zinc tantalate (ZnTa2O6) (C2, no. 5), under biaxial strain of +2.4% in the (001) plane, other dimensions fixed by r²SCAN → hole mass (harmonic mean over directions) 2.029 m_e, energy relative to the unstrained cell 13.46 meV/atom, mean in-plane stress, positive in tension 7.349 GPa
ordered Si0.375Ge0.625O2 (P1, no. 1), at 3 GPa by HSE06 → calculated smallest direct gap 6.231 eV
Al2B3As3Sb2 (Imm2, no. 44), uniaxial [010] strain of +2% by PET-OMat-S (machine-learned potential) → energy relative to the unstrained cell 2.949 meV/atom, uniaxial stress, positive in tension 2.414 GPa
TaW7 (P4/mmm), +2% biaxial strain in the (100) plane, other dimensions held by EAM (force field) → energy relative to the unstrained cell 25.78 meV/atom, mean in-plane stress, positive in tension 12.20 GPa
cesium hexafluoroosmate(V) (CsOsF6) (R-3m, no. 166), uniaxial [1-100] strain of +1% by r²SCAN → largest spin moment on one atom 2.286 μB, energy relative to the unstrained cell -0.019 meV/atom, uniaxial stress, positive in tension 0.245 GPa
Mg2MoInO6 (R3), +2% biaxial strain in the (0001) plane, other dimensions held by PBEsol+U → largest spin moment on one atom 1.062 μB
Mg2PbZnTe4 (Cm) by LDA (remark: doubtful: it includes the strain energy of another functional's geometry) → energy of formation -0.51 eV per atom
Ag3Ni2F7 (I4/mmm, no. 139), at 16 GPa by r²SCAN → onset of strong absorption (10 per μm) 4.005 eV, reflectance at 589 nm 8.276 %, refractive index at 589 nm 1.808, extinction coefficient at 589 nm 0.005, refractive index at 193 nm 1.867, extinction coefficient at 193 nm 0.337
Zr2TlN (P63/mmc, no. 194) by SevenNet-0 (machine-learned potential) → lowest optical phonon at the zone centre (negative if imaginary) 30.55 cm⁻¹
C23H11F5O2S2 (P-1, no. 2), at 0.5 GPa by sX-LDA → calculated band gap 1.78 eV
MnRu3Ge4 (R3, no. 146) by r²SCAN → net moment 0.50 μB per atom
FeCo4Ni8 (C2/m, no. 12), at 8 GPa by r²SCAN → net moment 1.20 μB per atom
VNb (Pmm2, no. 25) by HSE06 (remark: doubtful: it relaxed to a cell whose proportions differ from the given one's by over 8%) → calculated band gap 0.00 eV
HfPt2S2Se4 (P3m1, no. 156), under biaxial strain of -2.4% in the (0001) plane, other dimensions fixed by r²SCAN → calculated band gap 0.46 eV
Pb2SeTe, sheet by LDA (remark: doubtful) → mean electron mass 0.16 electron masses
ScGe2InTe5 (P3m1, no. 156), in the unit cell of ScGe2BiTe5 by evGW@r²SCAN → calculated band gap 0.34 eV
GePb10C3 (R3m, no. 160) by rev-vdW-DF2 → volume 27.5 Å³ per atom
VPt4Ni3Si4 (Pm, no. 6) by SevenNet-0 (machine-learned potential) (remark: without LO-TO splitting) → top optical phonon 404 cm⁻¹
C3H9IPb (P21/m, no. 11) by LDA (remark: doubtful: it includes the strain energy of another functional's geometry) → energy of formation -0.14 eV per atom
CrMoFe2As4 (Pm, no. 6) by HSE06 → volume 15.8 Å³ per atom
CaCePd2As2 (Pmma, no. 51) by PET-OMat-S (machine-learned potential) (remark: without LO-TO splitting) → top optical phonon 229 cm⁻¹
ScZr2Rh4Zn (R-3m, no. 166) by r²SCAN → volume 16.3 Å³ per atom
Co7Pd2 (P-62m) by PET-OMat-S (machine-learned potential) → bulk modulus 167 GPa
BaCa2Cu2In2 (R-3m, no. 166) by r²SCAN → volume 29.4 Å³ per atom
SrMnNiGe2 (F222, no. 22), F222 site ordering by HSE06 → net moment 0.87 μB per atom
C16H12Te2 (P21/c, no. 14) by rVV10 (remark: doubtful: the cell isn't fully relaxed) → hole mass (harmonic mean over directions) 2.463 m_e
Sc2S2Te (Immm, no. 71) by r²SCAN → hole mass (harmonic mean over directions) 0.292 m_e
V8O15 (P-1), +1.5% uniaxial strain along [010] by r²SCAN → volume 10.0 Å³ per atom [experiment: unstrained V8O15 (P-1): volume = 9.90 Å³/atom (diffraction)]
Ta4RuAu (P4/mmm, no. 123) by SCAN (remark: doubtful: it includes the strain energy of another functional's geometry) → energy of formation -0.12 eV per atom
CdSnGePAs (P1, no. 1) by HSE06 → volume 24.1 Å³ per atom
TaTiMoPd (P4mm, no. 99), [100]–[001] shear strain: +3% by PET-MAD-S 1.6 (machine-learned potential) → energy relative to the unstrained cell 2.938 meV/atom, shear stress 1.861 GPa
HfSiCSn (Pmm2) by PBEsol (remark: doubtful) → density of states within about 0.2 eV of the Fermi level 0.609 states/eV per atom